| Compound | Space group | System | Method | Volume [Å³/atom] | experiment |
|---|---|---|---|---|---|
| C12H14N4O2 | P2_1/c, no. 14 | at 6 GPa | PET-OMat-S+D3(BJ) (machine-learned potential) | 7.2 | C12H14N4O2 (P21/c) at ambient pressure: volume = 9.33 Å³/atom (288 K, diffraction) |
| PtFe | R-3m, no. 166 | - | SevenNet-l3i5 (machine-learned potential) | 14.3 | PtFe (P4/mmm): volume = 13.70 Å³/atom (diffraction) |
| C | R-3m, no. 166 | - | BEEF-vdW | 9.7 | C (Fd-3m): volume = 5.67 Å³/atom (323 K, diffraction) |
| Ba5P2OSe | P4/mmm, no. 123 | - | WC | 32.9 | - |